Computed values

Measurements on LaVO4 (P21/c) find a band gap of 3.5 eV (monoclinic monazite, powder). LaVO4 (space group P21/c) was studied in G0W0 with the Bethe-Salpeter equation (from r²SCAN) (remark: estimated for the indirect exciton, with the direct one at 4.32 eV), where its calculated optical gap E_opt from G_0W_0 plus the Bethe-Salpeter equation equals 4.19 eV.
CsGaS2-mC16 (space group C2/c) was studied in G0W0 with the Bethe-Salpeter equation (from r²SCAN), where its calculated optical gap E_opt from G_0W_0 plus the Bethe-Salpeter equation equals 4.40 eV, its lowest direct excitonic transition energy from G₀W₀ and the Bethe–Salpeter equation equals 4.46 eV and its calculated exciton binding energy included in the optical gap equals 0.81 eV.
Within G0W0 with the Bethe-Salpeter equation (from r²SCAN), tetragonal Br₂Cs₃I₄La (space group P4̄) is found to have a calculated optical gap E_opt from G_0W_0 plus the Bethe-Salpeter equation of 4.78 eV, a lowest direct excitonic transition energy from G₀W₀ and the Bethe–Salpeter equation of 4.82 eV and a calculated exciton binding energy included in the optical gap of 1.26 eV.
rhombohedral stannic pyrophosphate (SnP₂O₇) (space group R3̄) was studied in G0W0 with the Bethe-Salpeter equation (from r²SCAN) (remark: estimated for the indirect exciton, with the direct one at 7.21 eV), where its calculated optical gap E_opt from G_0W_0 plus the Bethe-Salpeter equation equals 6.90 eV.
Within G0W0 with the Bethe-Salpeter equation (from r²SCAN), Li3HSe (space group Pm-3m) (remark: estimated for the indirect exciton, with the direct one at 5.52 eV) is found to have a calculated optical gap E_opt from G_0W_0 plus the Bethe-Salpeter equation of 4.96 eV.
Experimentally, NaSbS2 (C2/c) has a band gap of 1.73 eV (monoclinic, powder, 300 K, UV-Vis diffuse reflectance). Within G0W0 with the Wannier-Mott model (from r²SCAN), monoclinic NaSbS2 (space group C2/c) (remark: with the binding by the Wannier-Mott model) is found to have a calculated optical gap E_opt from G_0W_0 plus the Bethe-Salpeter equation of 1.75 eV.
Within G0W0 with the Bethe-Salpeter equation (from r²SCAN), orthorhombic B₄BeLiN₅ (space group Cmcm) (remark: estimated for the indirect exciton, with the direct one at 5.45 eV) is found to have a calculated optical gap E_opt from G_0W_0 plus the Bethe-Salpeter equation of 5.27 eV.
Within G0W0 with the Bethe-Salpeter equation (from r²SCAN), triclinic F₅Hg₂OTa (space group P1) (remark: estimated for the indirect exciton, with the direct one at 4.77 eV) is found to have a calculated optical gap E_opt from G_0W_0 plus the Bethe-Salpeter equation of 4.62 eV.
MgBe2P2 (space group P-3m1) was studied in G0W0 with the Wannier-Mott model (from r²SCAN) (remark: estimated for the indirect exciton, with the direct one at 3.71 eV, and with the binding by the Wannier-Mott model), where its calculated optical gap E_opt from G_0W_0 plus the Bethe-Salpeter equation equals 1.65 eV.
SeO2 (space group P42/mbc) was studied in G0W0 with the Bethe-Salpeter equation (from r²SCAN) (remark: estimated for the indirect exciton, with the direct one at 5.06 eV), where its calculated optical gap E_opt from G_0W_0 plus the Bethe-Salpeter equation equals 4.69 eV.
Within G0W0 with the Bethe-Salpeter equation (from r²SCAN), monoclinic Hg₄B₄O₈·H₂O (space group C2) is found to have a calculated optical gap E_opt from G_0W_0 plus the Bethe-Salpeter equation of 4.42 eV, a lowest direct excitonic transition energy from G₀W₀ and the Bethe–Salpeter equation of 4.46 eV and a calculated exciton binding energy included in the optical gap of 0.87 eV.
monoclinic ordered LiGa₀.₅Al₀.₅O₂ (space group Pc) was studied in G0W0 with the Bethe-Salpeter equation (from r²SCAN), where its calculated optical gap E_opt from G_0W_0 plus the Bethe-Salpeter equation equals 6.83 eV, its lowest direct excitonic transition energy from G₀W₀ and the Bethe–Salpeter equation equals 6.83 eV and its calculated exciton binding energy included in the optical gap equals 0.65 eV.